- triclinic C6H2B2Br2Se4 (#2), with the lattice vectors of C6H2B2Cl2Se4: SCAN0 computed minimum direct band gap 4.809 eV
- Tl2ZnF4 (I4/mmm): HSEsol computed minimum direct band gap 4.784 eV, 50th-percentile optical transition energy 8.692 eV
- Mg3HgZnSe5 (R3m): TASK computed minimum direct band gap 1.805 eV
- orthorhombic PbGe2SSe2 (#44): r2SCANh computed minimum direct band gap 0.859 eV, 50th-percentile optical transition energy 3.259 eV
- chalcopyrite AgInS2 (#122), under uniaxial strain of -1.5% in the [110] direction, other dimensions fixed: HSE computed minimum direct band gap 1.566 eV, harmonic mean of the directional hole effective masses 0.436 mₑ [experiment: unstrained AgInS2 (chalcopyrite, I-42d): band gap 1.87 eV (300 K)]
- rhodochrosite (MnCO3) (#167), uniaxial strain ε = +2% along [0001]: HSE computed minimum direct band gap 5.501 eV, maximum atom-resolved spin moment 4.613 μ_B [experiment: unstrained MnCO3 (calcite, R-3c): ordered moment 5 μB (for Mn)]
- high-pressure orthorhombic FeP4: HSE12 computed minimum direct band gap 2.391 eV, harmonic mean of the directional hole effective masses 0.562 mₑ [experiment: FeP4 (monoclinic, P21/c): band gap 0.32 eV (300 K, thermal gap, twice the resistivity activation energy, resistivity vs temperature)]
- AgC5N6H3 (P21/c), +1.2% uniaxial strain along [001]: MS0 computed minimum direct band gap 2.075 eV
- rhombohedral ZnHfO3 (#148): r2SCANh computed minimum direct band gap 5.893 eV
- SnS2 (R-3m), +1.5% biaxial strain in the (10-10) plane, other dimensions held: HSE06+D3(BJ) computed minimum direct band gap 2.528 eV [experiment: unstrained SnS2 (P-3m1): smallest direct gap 2.88 eV (optical measurement)]
- In2TiCl6 (P-3m1): HSE computed minimum direct band gap 2.398 eV
- orthorhombic Ga4BSbAs4 (#44): GW (G₀W₀@HSE06) computed minimum direct band gap 0.867 eV